PBE run on monoclinic Al₂B₂N₃P in Cm, no. 8 finished: atomic volume = 12 Å3/atom
PBE run on LiNbS3 in R3c finished: atomic volume = 20 Å3/atom
r²SCAN+D3(BJ) run on orthorhombic BaBiO₂Cl in Cmcm, no. 63 finished: atomic volume = 22 Å3/atom
PBE run on cubic Co₄C in Pm-3m, no. 221 finished: atomic volume = 10 Å3/atom
PBE run on tetragonal SrCa in P4/mmm, no. 123 finished: atomic volume = 49 Å3/atom
PBEsol+U run on tetragonal MgZnO₂ in P-4m2, no. 115 finished: atomic volume = 12 Å3/atom
r2SCAN run on tetragonal zinc selenide in I-4m2, no. 119 finished: atomic volume = 23 Å3/atom [experimental value: ZnSe (F-43m): volume 22.76 Å³/atom (diffraction)]
LDA run on Cu in Fm-3m finished: atomic volume = 11 Å3/atom [experimental value: volume 11.58 Å³/atom (diffraction)]
PBEsol run on monoclinic AlGa₅P₃As₃ in Cm, no. 8 finished: atomic volume = 21 Å3/atom
PBE run on Cd2SSe in Cm finished: atomic volume = 28 Å3/atom
PET-OMat-S (machine-learned potential) run on Na2TaNbS6 in R3 finished: atomic volume = 22 Å3/atom
r2SCAN run on CdZnTe2 in P3m1 finished: atomic volume = 32 Å3/atom
PBE run on hexagonal TaNbCo₃Ga in P-6m2, no. 187 finished: atomic volume = 13 Å3/atom
GFN1-xTB (tight binding) run on monoclinic InGa₅P₃SbAs₂ in Pm, no. 6 finished: atomic volume = 24 Å3/atom
GFN1-xTB (tight binding) run on Ga3Al3As4P2 in P1 finished: atomic volume = 22 Å3/atom
LDA run on tetragonal magnesium oxide in P4/mmm, no. 123 finished: atomic volume = 15 Å3/atom [experimental value: MgO (Fm-3m): volume 9.28 Å³/atom (77 K, diffraction)]
PBE run on tetragonal GeTiO₃ in P4mm, no. 99 finished: atomic volume = 13 Å3/atom
MACE-MPA-0 (machine-learned potential) run on tetragonal SrCu₂Sb₂ in P4/nmm, no. 129 finished: atomic volume = 23 Å3/atom
LDA run on rhombohedral Hg₂PBr in R3m, no. 160 finished: atomic volume = 28 Å3/atom
PBE run on ScBN2 in C2/m finished: atomic volume = 9 Å3/atom
PET-OMat-S (machine-learned potential) run on vacancy-ordered double perovskite Cs2SnCl6 in Fm-3m finished: atomic volume = 35 Å3/atom [experimental value: volume 30.77 Å³/atom (diffraction)]
GFN1-xTB (tight binding) run on orthorhombic Al₄PAs₂Sb in Pmm2, no. 25 finished: atomic volume = 22 Å3/atom
PET-OMat-S (machine-learned potential) run on orthorhombic Ta₂NbC₃ in Immm, no. 71 finished: atomic volume = 11 Å3/atom
SevenNet-l3i5 (machine-learned potential) run on tetragonal HfZrGe₂O₈ in I-4, no. 82 finished: atomic volume = 11 Å3/atom
r2SCAN run on GeSi2C2Sn in I-4m2 finished: atomic volume = 15 Å3/atom
MACE-MPA-0 (machine-learned potential) run on rhombohedral GdAgS₂ in R3m, no. 160 finished: atomic volume = 27 Å3/atom [experimental value: GdAgS2 (P21): volume 22.65 Å³/atom (diffraction)]
PBEsol run on hexagonal Zr₆CoGa₂ in P-62m, no. 189 finished: atomic volume = 19 Å3/atom
SevenNet-0 (machine-learned potential) run on cubic Li₄Ag₈Zn₃Ga in Pm-3m, no. 221 finished: atomic volume = 16 Å3/atom
r2SCAN run on zincblende germanium carbide finished: atomic volume = 12 Å3/atom
PBEsol run on orthorhombic WMo₂Si₆ in C222, no. 21 finished: atomic volume = 13 Å3/atom
LDA run on monoclinic selenium in C2, no. 5 (remark: doubtful: it relaxed to a cell whose proportions differ from the given one's by over 8%) finished: atomic volume = 23 Å3/atom [experimental value: Se (P21/c): volume 29.81 Å³/atom (299 K, diffraction)]
PBE run on orthorhombic Sn₂Si₃CGe₄ in Imm2, no. 44 finished: atomic volume = 22 Å3/atom